DFT results

* rhombohedral Sb2SnTe4 (R-3m): LDA (remark: doubtful: it includes the strain energy of another functional's geometry) formation energy from the elements -0.12 eV atom⁻¹ [observed: formation enthalpy -143.6 kJ/mol (298 K, EMF measurements)]
* InGaN2 (P3m1), neutral In vacancy (site 1 of 2), under +2.4% of biaxial strain in the (0001) plane (on the ordered crystal's own axes), 32-atom cell: PBE0 calculated widest band gap in the vicinity of the Fermi level 1.830 eV, calculated electronic gap between occupied and empty levels 1.830 eV, net spin magnetic moment per cell 3 Bohr magnetons, maximum site-projected spin moment 0.578 Bohr magnetons [observed: In0.5Ga0.5N (alloy, wurtzite, P63mc): band gap 1.75 eV (film, 295 K, optical absorption)]
* rutile VO2 (P42/mnm): LDA near-Fermi-level density of states (DOS, window half-width ≈ 0.4 eV) 0.726 states/eV per atom
* HfNBr (Pmmn), neutral N-on-Br antisite, 24-atom cell, from the pure elements: SevenNet-l3i5 (machine-learned potential) (remark: doubtful: it includes the strain energy of another functional's geometry) defect formation energy 4.48 eV
* InAlPAs (R3m), (11-20) surface, 8.2 Å film: HSE06@PBE calculated bandgap 1.99 eV
* orthorhombic GePt2Si(100) slab (Pmn21), 3.6 Å slab: r2SCAN electron work function 5.01 eV
* orthorhombic Cd3Se2Te(110) slab (Cmc21), 13.0 Å slab: PBEsol EA 4.36 eV
* rhombohedral Ge7Si6Sn (R3), neutral point defect Sn_Si (site 1 of 2), supercell size: 28 atoms, reference: pure elements: LDA defect formation energy 0.26 eV